DFT results

| Formula | Space group | System | lab value | Method | Remark | Result |
|---|---|---|---|---|---|---|
| ZrTiTa2Mo6 | Amm2, orthorhombic | - | - | DFT-r2SCAN | - | density of states within about 0.4 eV of the Fermi level 0.828 states/eV per atom; energy of mixing from TiTaMo3 and ZrTaMo3 in the Fmm2 structure 3.997 meV/atom |
| MgLaCu2 | P63/mmc | - | - | optB88-vdW | - | density of states within about 0.2 eV of the Fermi level 0.727 states/eV per atom |
| Au2InScSe3S | P1, triclinic | - | - | DFT-PBEsol | - | elastic Debye temperature 157.8 K |
| ScAuO2 | P63/mmc, hexagonal | - | - | DFT-PBEsol | - | volume 13.6 Å³/atom |
| LiCaAs | P4/nmm, tetragonal | - | - | DFT-r2SCAN | - | density 2.379 g/cm³; mean distance to the nearest neighbour 2.608 Å; lattice constant a 5.076 Å; lattice constant c 6.605 Å; mean distance from the Ca site to its 4 nearest neighbours 2.908 Å |
| RbLi2TeF | P4/mmm, tetragonal | - | - | DFT-HSE06 | - | computed band gap 2.22 eV |
| Ta2CrMn3 | R-3m, rhombohedral | - | - | vdW-DF-cx | - | formation energy -0.22 eV/atom |
| HgTe | P3221, trigonal | - | - | DFT-PBEsol | - | lowest optical phonon at the zone centre (negative if imaginary) 21.95 cm⁻¹ |
| AgZn2I5 | P1 | at 1.5 GPa | - | r²SCAN+D3(BJ)-ATM | - | volume 32.8 Å³/atom |
| Ta3W2Mo | P4/mmm | - | - | DFT-PBEsol | - | elastic constant C33 393.2 GPa; elastic constant C44 65.34 GPa; Poisson's ratio (Hill average) 0.362; longitudinal speed of sound in a polycrystal 4.619 km/s; transverse speed of sound in a polycrystal 2.148 km/s; elastic Debye temperature 283.1 K |
| Pt5Pd3 | R-3m | - | - | DFT-PBEsol | without LO-TO splitting | highest zone-center phonon 234 cm-1 |
| ordered Sn0.4Si0.6 | R3m, rhombohedral | - | - | DFT-PBEsol | without LO-TO splitting | highest zone-center phonon 452 cm-1 |
| Hf2NbAl | P4/mmm, tetragonal | - | - | DFT-HSE06 | doubtful: it includes the strain energy of another functional's geometry | formation energy -0.19 eV/atom |
| VS | Pnma | - | - | DFT-PBEsol | - | lowest optical phonon at the zone centre (negative if imaginary) 131.1 cm⁻¹ |
| InSnI2Br | Cm, monoclinic | - | - | DFT-PBEsol | without LO-TO splitting | highest zone-center phonon 151 cm-1 |
| LaOsSi3 | I4mm, tetragonal | - | - | SCAN | - | volume 18.1 Å³/atom |
| MgScIrPt | P4mm, tetragonal | - | - | DFT (LDA) | - | formation energy -0.92 eV/atom |
| BiAlO3 | R-3, rhombohedral | same cell size and shape as BiGaO3 | - | rVV10 | doubtful: it relaxed to a cell whose proportions differ from the given one's by over 8% | computed smallest direct gap 2.779 eV |
| Zn5S2Se2Te | R3m, rhombohedral | -1.5% biaxial strain parallel to (10-10) | - | MACE-MPA-0 (machine-learned potential) | - | lowest optical phonon at the zone centre (negative if imaginary) 30.34 cm⁻¹ |
| Fr2MnI4Cl2 | I4/mmm, tetragonal | - | - | DFT-r2SCAN | doubtful: the cell and its end members may not have kept one structure | energy of mixing from Fr2MnCl6 and Fr2MnI6 in the Fm-3m structure 10.64 meV/atom |
| MgSiO3 | C2/m, monoclinic | - | MgSiO3 (R-3): highest zone-centre phonon 802 cm⁻¹ (powder, 293 K, Raman spectroscopy) | DFT-PBEsol | without LO-TO splitting | highest zone-center phonon 1026 cm-1 |
| V2WMo | Fm-3m | - | - | HSEsol | - | lowest optical phonon at the zone centre (negative if imaginary) 190.7 cm⁻¹ |
| GaCl | C2/m | +3.6% shear strain between [100] and [010] | - | LDA (VWN) | - | computed smallest direct gap 0.497 eV |
| Li2AuInCl6 | R3, rhombohedral | - | - | DFT-HSE06 | - | computed smallest direct gap 3.369 eV |